{"compound": "Sr2GeO4", "space_group": "P21/c", "method": "r²SCAN, of the electrons alone, at long wavelengths", "birefringence": 0.034, "refractive index": 1.795}
{"compound": "YTa2Ga4", "space_group": "I4/mmm", "method": "the Boltzmann equation for a metal (on r²SCAN's electron-phonon coupling, with PBEsol's spin-orbit correction)", "mean free path of electrons at 300 K in r2SCAN, with any correction for spin-orbit coupling [nm]": 6.5, "phonon-limited resistivity at 300 K [μΩ cm]": 35.39, "resistivity at 300 K of a square wire 8 nm wide in r2SCAN, with any correction for spin-orbit coupling [μΩ cm]": 41.0, "Drude lifetime of the electrons at 300 K in r2SCAN, with any correction for spin-orbit coupling [fs]": 11.4, "ratio of the highest to the lowest resistivity by direction in r2SCAN, with any correction for spin-orbit coupling": 1.50, "phonon-limited resistivity at 300 K along the best direction in r2SCAN, with any correction for spin-orbit coupling [μΩ cm]": 27.55}
{"compound": "BaGe2O5", "space_group": "Cmce", "method": "DFT-r2SCAN", "lattice thermal conductivity along a at 300 K by the Boltzmann equation in r2SCAN [W/(m K)]": 6.71, "lattice thermal conductivity along b at 300 K by the Boltzmann equation in r2SCAN [W/(m K)]": 5.24, "lattice thermal conductivity along c at 300 K by the Boltzmann equation in r2SCAN [W/(m K)]": 2.49, "free path beyond which half of the heat is carried at 300 K by the Boltzmann equation in r2SCAN [nm]": 39.3, "mean lattice thermal conductivity with one isotope of each element at 300 K by the Boltzmann equation in r2SCAN [W/(m K)]": 4.85, "share of the heat-carrying phonons' scattering that is by four-phonon collisions at 300 K by the Boltzmann equation in r2SCAN [%]": 4.7}
{"compound": "MoN2Ti", "space_group": "Pmmn", "method": "r²SCANh", "calculated band gap [eV]": 0.00}
{"compound": "chalcopyrite CuGaS2", "method": "strained cells' stresses (r²SCAN)", "longitudinal modulus, as AMSET was given it [GPa]": 138}
{"compound": "Ca2Mg2As2O", "space_group": "I4/mmm", "method": "DFT-r2SCAN", "bulk modulus [GPa]": 71}
{"compound": "MgSb2", "space_group": "Immm", "method": "r²SCAN+rVV10", "plasma frequency along a [eV]": 4.92, "plasma frequency along b [eV]": 4.84, "plasma frequency along c [eV]": 6.34, "highest plasma frequency of any direction [eV]": 6.34}
{"compound": "delafossite CuInO2", "system": "(01-12)-oriented surface", "method": "r²SCAN+U", "ionization energy [eV]": 5.34}
{"compound": "LiNaS2Zn", "space_group": "P3m1", "method": "DD-r²SCANH with spin-orbit coupling", "calculated band gap [eV]": 3.98, "experimental value": "LiNaS2Zn (alloy, P-3m1): band gap 3.41 eV (UV-Vis transmission)"}
{"compound": "Ru4Sc11", "space_group": "Fm-3m", "method": "DFT-r2SCAN", "density [g/cm³]": 5.03, "energy above competing phases [meV/atom]": -6, "cohesive energy [eV/atom]": 5.04, "states at Fermi level [per eV per atom]": 0.45}
{"compound": "Ge4Sc3", "space_group": "Cmcm", "method": "DFT-r2SCAN", "shear modulus [GPa]": 58, "Young's modulus [GPa]": 144}
{"compound": "Rh3Ti4", "space_group": "R-3", "method": "DFT-r2SCAN", "density [g/cm³]": 8.01, "energy above competing phases [meV/atom]": 37, "cohesive energy [eV/atom]": 5.72, "states at Fermi level [per eV per atom]": 0.90}
{"compound": "Ge2As2Te5", "space_group": "P-3m1", "system": "(0001) surface", "method": "r²SCAN+D4", "surface energy [J/m²]": 0.13}